First-principles data

In experiments on LaAgSb2 (P4/nmm), a = 4.391, c = 10.848 Å (tetragonal ZrCuSi2-type, powder XRD). According to r2SCAN, LaAgSb2 (P4/nmm, No. 129) has a unit-cell parameter a of 4.404 Å and a unit-cell edge length c of 11.087 Å.
In experiments on Mn2Sb (P4/nmm), a = 4.078, c = 6.557 Å (tetragonal Cu2Sb-type). At the r2SCAN level, Cu2Sb-type dimanganese antimonide shows a unit-cell parameter a of 4.180 Å and a unit-cell edge length c of 6.504 Å.
Experiment gives Li2SiO3 (Cmc21) a = 9.36, b = 5.395, c = 4.675 Å (diffraction, on the paper's own axes). According to AM05, lithium metasilicate (Cmc21, No. 36) has a unit-cell parameter a of 9.426 Å, a b-axis lattice constant of 5.415 Å and a unit-cell edge length c of 4.690 Å.
Measurements on Cs3Bi2Br9 (P-3m1) find a = 7.956, c = 9.841 Å (powder XRD). According to BLYP, Cs3Bi2Br9 (P-3m1) has a unit-cell parameter a of 8.476 Å and a unit-cell edge length c of 10.431 Å.